Simulation summary

PBEsol, at 300 K with vibrations run on LiMoN2 (R3m) finished: PBEsol volume at room temperature including vibrational effects = 9.63 A^3/atom
PBEsol, at 300 K with vibrations run on MgCrHf2N4 (I-4m2) finished: PBEsol volume at room temperature including vibrational effects = 10.61 A^3/atom
PBEsol, at 300 K with vibrations run on NdZn (Pm-3m) finished: PBEsol volume at room temperature including vibrational effects = 23.95 A^3/atom; vs experiment: volume = 24.45 Å³/atom (diffraction)
PBEsol, at 300 K with vibrations run on perovskite CaPdH3 (Pm-3m) finished: PBEsol volume at room temperature including vibrational effects = 10.24 A^3/atom
PBEsol, at 300 K with vibrations run on NaInBi2 (P4/mmm) finished: PBEsol volume at room temperature including vibrational effects = 28.79 A^3/atom
PBEsol, at 300 K with vibrations run on Li4MnZr2Cl12 (Cmmm) finished: PBEsol volume at room temperature including vibrational effects = 22.18 A^3/atom
PBEsol, at 300 K with vibrations run on KBaOs4P4 (Cmmm) finished: PBEsol volume at room temperature including vibrational effects = 19.70 A^3/atom
PBEsol, at 300 K with vibrations run on TmSb (Fm-3m) finished: PBEsol volume at room temperature including vibrational effects = 27.71 A^3/atom; vs experiment: volume = 28.14 Å³/atom (diffraction)